ordered Si₀.₁₂₅Ge₀.₈₇₅ in P-43m, -1.5% biaxial strain in the (001) plane
functional: Tersoff (force field)
strain energy E_s: 4.952 meV/atom
half-trace of the in-plane stress tensor (compression negative): -2.414 GPa

MgO₂ in R-3m, +1.8% shear strain between [1-100] and [0001]
functional: HSE06@PBE
theoretical minimum direct band gap: 4.558 eV
experiment: MgO2 (Pa-3): optical gap 4.41 eV (nanostructure, UV-Vis absorption)

YTaO₄ in Cmmm
functional: WC
remark: doubtful
conduction-band effective mass: 0.87 m_0

HFeS₂ in Cmcm, at 3 GPa
functional: SCAN
remark: doubtful
density of electronic states g(E) within roughly 0.2 eV on either side of the Fermi level: 0.644 states/eV per atom

B1 ScN
functional: r2SCAN meta-GGA
remark: without LO-TO splitting
ω_max(Γ): 306 1/cm
experiment: ScN (Fm-3m): highest zone-centre phonon 340.7 cm⁻¹ (film, spectroscopic ellipsometry)

Zn₂CrP₂O₉ in C2
functional: PBE+U
volume: 13 Å3/atom

Zr₃Nb₂O₁₀ in C2/m
functional: MACE-MPA-0 (machine-learned potential)
volume: 11 Å3/atom

rutile GeO₂, +2.25% biaxial strain in the (110) plane, other dimensions held
functional: MACE-MPA-0 (machine-learned potential)
remark: without LO-TO splitting
ω_max(Γ): 734 1/cm
experiment: unstrained GeO2 (rutile, P42/mnm): highest zone-centre phonon 870 cm⁻¹ (B2g Raman)

AuGaZr₂O₆ in Pmm2
functional: DFT (PBEsol)
mass density: 6.657 g/cm3
⟨d_NN⟩: 2.009 Å
lattice parameter along the a axis: 3.604 Å
cell length b: 9.251 Å
unit cell dimension c: 4.078 Å
average nearest-neighbor distance at the 6-coordinate Ga site: 2.347 Å

fcc Pb
functional: DFT (PBEsol)
lattice parameter along the a axis: 4.933 Å
mass density: 11.46 g/cm3
⟨d_NN⟩: 3.488 Å
experiment: a = 4.96 Å, density 11.34 g/cm³ (cast)

ordered W₀.₅Mo₀.₅N in Imm2, +1.6% biaxial strain in the (010) plane
functional: PET-OMAD-S (machine-learned potential)
volume: 10 Å3/atom

YPb₃ in Pm-3m
functional: DFT (PBEsol)
mass density: 10.67 g/cm3
⟨d_NN⟩: 3.393 Å
lattice parameter along the a axis: 4.799 Å
average nearest-neighbor distance at the 12-coordinate Pb site: 3.393 Å
experiment: a = 4.813 Å (experimental value quoted from Havinga et al. 1970)

rutile NbO₂
functional: revPBE
volume: 12 Å3/atom
experiment: NbO2 (I41/a): volume 11.72 Å³/atom (diffraction)

HfSSe in P-6m2
functional: PET-OMat-S (machine-learned potential)
remark: doubtful: it includes the strain energy of another functional's geometry
E_form: -1.2 eV/atom

FeAlF₅ in Immm
functional: PET-OMat-S (machine-learned potential)
volume: 12 Å3/atom
experiment: volume 11.71 Å³/atom (diffraction)

CuGaSn in I4mm
functional: DFT (PBEsol)
E_form: 0.1 eV/atom

Zn₄TeSe₂S in P-42m
functional: HSE06 hybrid DFT
theoretical energy band gap: 1.8 eV

Ba₂BiTaS₆ in Fm-3m, at 4 GPa
functional: MACE-MPA-0 (machine-learned potential)
volume: 26 Å3/atom

LuAlO3 in I4/mcm
functional: DFT (PBEsol)
E_form: -3.4 eV/atom

TaAsCl, sheet
functional: DFT (PBE)
remark: without LO-TO splitting
ω_max(Γ): 301 1/cm

CoFe in P2/c
functional: DFT-LDA
E_form: 0.1 eV/atom

Li₆CS in P-6m2
functional: DFT (PBE)
E_form: -0.3 eV/atom

InScN2 in P3m1, P3m1 order with 50% unlike pairs
functional: PET-MAD-S 1.6 (machine-learned potential)
volume: 15 Å3/atom

ordered Hf₀.₅Zr₀.₅O₂ in P-4m2, +2.4% biaxial strain in the (001) plane, other dimensions held
functional: PET-OMat-S (machine-learned potential)
strain energy E_s: 22.33 meV/atom
half-trace of the in-plane stress tensor (compression negative): 12.33 GPa